Calculated properties

[r2SCAN] MnZn [P4/mmm]: atomic volume = 14 Å3/atom; vs expt.: MnZn (Pm-3m): volume = 14.47 Å³/atom (diffraction)